{"formula": "ordered Sr3Al0.5Ga0.5N3", "sg": "P-6, no. 174", "xc": "r²SCAN", "calculated largest eigenvalue gap in the neighborhood of the Fermi level [eV]": 0.857, "calculated E_LUMO − E_HOMO [eV]": 0.857}
{"formula": "Ge2As2Te5", "sg": "P-3m1", "xc": "PBE0", "calculated largest eigenvalue gap in the neighborhood of the Fermi level [eV]": 1.214, "calculated E_LUMO − E_HOMO [eV]": 1.214}
{"formula": "magnesium chromite", "sg": "Fd-3m, no. 227", "xc": "GGA-PBEsol", "remark": "not the ground state", "calculated largest eigenvalue gap in the neighborhood of the Fermi level [eV]": 0.753, "calculated E_LUMO − E_HOMO [eV]": 0.753, "measured": "MgCr2O4 (Fd-3m): band gap = 3.1 eV (nanostructure)"}
{"formula": "Ge3Si3N8", "sg": "R3", "case": "neutral Si interstitial, 28-atom cell", "xc": "LAK", "calculated largest eigenvalue gap in the neighborhood of the Fermi level [eV]": 2.267, "calculated E_LUMO − E_HOMO [eV]": 2.267}